PET-OMat-S (machine-learned potential) gives trigonal In3NPAs (space group P3m1) (remark: without LO-TO splitting) a top optical phonon of 460 cm⁻¹.
Experimentally, TiO2 (rutile, P42/mnm) has a highest zone-centre phonon of 826 cm⁻¹ (B2g, highest Raman-active mode). PBE predicts that hexagonal TiO2 (space group P6_222) (remark: without LO-TO splitting) has a top optical phonon of 953 cm⁻¹.
PBE+D3(BJ) gives orthorhombic CdSnSeTe (space group Pmm2) (remark: without LO-TO splitting) a top optical phonon of 131 cm⁻¹.
PET-OMat-S (machine-learned potential) predicts that monoclinic Ge4SSeTe2 (space group P2/m) (remark: without LO-TO splitting) has a top optical phonon of 172 cm⁻¹.
PET-OMat-S (machine-learned potential) gives tetragonal La2Co2AlAs (space group P4mm) (remark: without LO-TO splitting) a top optical phonon of 311 cm⁻¹.
EAM (force field) gives Fe4PtNi3 (space group P4/mmm) (remark: without LO-TO splitting) a top optical phonon of 295 cm⁻¹.
PBE gives a sheet of Sc2SeTe2 (remark: without LO-TO splitting) a top optical phonon of 253 cm⁻¹.
MACE-MPA-0 (machine-learned potential) gives monoclinic In2Al2P3Bi (space group Pm) (remark: without LO-TO splitting) a top optical phonon of 363 cm⁻¹.
PBEsol gives cubic Cs2LiIrC6N6 (space group Fm-3m) (remark: without LO-TO splitting) a top optical phonon of 2224 cm⁻¹.
PBE+D3(BJ) gives Ga4Te3S (space group P3m1) (-3% biaxial strain in the (0001) plane) (remark: without LO-TO splitting) a top optical phonon of 301 cm⁻¹.
PBEsol predicts that ZrCo2 (space group Fd-3m) (remark: without LO-TO splitting) has a top optical phonon of 313 cm⁻¹.
r2SCAN predicts that tetragonal Mg2SSe (space group P4/mmm) (+1.5% axial strain along [110] at fixed cross-section) (remark: without LO-TO splitting) has a top optical phonon of 260 cm⁻¹.
Experimentally, KMgF3 (Pm-3m) has a highest zone-centre phonon of 457 cm⁻¹ (at room temperature, by far-infrared reflectivity, on a single crystal). PBEsol predicts that perovskite KMgF3 (space group Pm-3m) (+3% biaxial strain in the (001) plane, other dimensions held) (remark: without LO-TO splitting) has a top optical phonon of 463 cm⁻¹.
PBE gives rhombohedral ZrSi5N8 (space group R-3m) (remark: without LO-TO splitting) a top optical phonon of 912 cm⁻¹.
MACE-MPA-0 (machine-learned potential) predicts that CsBa2AsCl2 (space group P-6m2) (+1.5% uniaxial strain along [11-20]) (remark: without LO-TO splitting) has a top optical phonon of 152 cm⁻¹.
MEAM (force field) predicts that dhcp Pd (space group P63/mmc) (+3% biaxial strain in the (0001) plane) (remark: without LO-TO splitting) has a top optical phonon of 206 cm⁻¹.
LDA gives orthorhombic Ga2AlAs3 (space group Imm2) ((001) in-plane biaxial strain of -2%) (remark: without LO-TO splitting) a top optical phonon of 377 cm⁻¹.
PET-MAD-S 1.6 (machine-learned potential) predicts that rhombohedral Ti4WC2N3 (space group R3m) (remark: without LO-TO splitting) has a top optical phonon of 645 cm⁻¹.
In the lab, unstrained RbAgF3 (tetragonal distorted perovskite, I4/mcm) shows a highest zone-centre phonon of 477 cm⁻¹ (powder, 300 K, Raman). LDA predicts that cubic RbAgF3 (space group Pm-3m) (+1% axial strain in the [111] direction) (remark: without LO-TO splitting) has a top optical phonon of 477 cm⁻¹.
PBEsol gives trigonal B2AsSb (space group P3m1) ((0001) in-plane biaxial strain of -0.8%) (remark: without LO-TO splitting) a top optical phonon of 678 cm⁻¹.
PBEsol gives tetragonal MgZnO2 (space group P-4m2) (remark: without LO-TO splitting) a top optical phonon of 537 cm⁻¹.
MACE-MPA-0 (machine-learned potential) gives monoclinic Ag2CuSn (space group Pm) (remark: without LO-TO splitting) a top optical phonon of 152 cm⁻¹.
CHGNet 0.3.0 (machine-learned potential) predicts that CuPt-ordered GaAlAs2 (-3% axial strain in the [0001] direction) (remark: without LO-TO splitting) has a top optical phonon of 231 cm⁻¹.
rev-vdW-DF2 gives PbO (space group Pmn21) (remark: without LO-TO splitting) a top optical phonon of 409 cm⁻¹.
PET-OMat-S (machine-learned potential) gives tetragonal PbCdSSe (space group P4/mmm) (remark: without LO-TO splitting) a top optical phonon of 149 cm⁻¹.
PBEsol predicts that Cs2IBr (space group Fm-3m) (-0.8% biaxial strain in the (001) plane) (remark: without LO-TO splitting) has a top optical phonon of 72 cm⁻¹.
MACE-MPA-0+D3(BJ) (machine-learned potential) predicts that rhombohedral LaBiAl2O6 (space group R32) (remark: without LO-TO splitting) has a top optical phonon of 734 cm⁻¹.
r2SCAN predicts that a sheet of BN (+2% biaxial strain in its plane) (remark: without LO-TO splitting) has a top optical phonon of 1254 cm⁻¹.
PET-OMat-S (machine-learned potential) gives KCd4P3 (space group R-3m) (remark: without LO-TO splitting) a top optical phonon of 258 cm⁻¹.
Experiment gives unstrained SiO2 (rutile (stishovite), P42/mnm) a highest zone-centre phonon of 967 cm⁻¹ (Raman scattering). Vashishta (force field) gives beta-tridymite SiO2 (space group P63/mmc) (-0.8% uniaxial strain along [0001]) (remark: without LO-TO splitting) a top optical phonon of 580 cm⁻¹.
LDA gives a sheet of NiPS3 (under an in-plane biaxial strain of +3%) (remark: doubtful; without LO-TO splitting) a top optical phonon of 499 cm⁻¹.
PBE gives a sheet of CdCl2 (remark: without LO-TO splitting) a top optical phonon of 224 cm⁻¹.